How well do first-principles methods describe Li2SnTeO6 (Pnn2)?

Band gap. Calculations give 3.85 eV with TASK, 3.09 eV with r2SCAN, 4.25 eV with HSE06, 4.43 eV with HSEsol, 5.69 eV with DD-r²SCANH with spin-orbit coupling, 6.40 eV with DD-RSH-CAM with spin-orbit coupling, 5.12 eV with G₀W₀@r²SCAN, 5.04 eV with GW (G₀W₀@r²SCAN), 3.12 eV with r²SCAN+rVV10, 2.10 eV with PBE, 4.55 eV with HSE06+D3 and 5.09 eV with G0W0 with spin-orbit coupling. Experiment gives 4.0 eV.

Volume. Calculations give 10.9 Å³/atom with HSE06, 10.53 Å³/atom with HSE06+D3, 11.41 Å³/atom with PBE, 10.8 Å³/atom with r²SCAN+rVV10, 10.66 Å³/atom with HSEsol and 10.93 Å³/atom with r2SCAN. In the lab it is 10.89 Å³/atom (diffraction).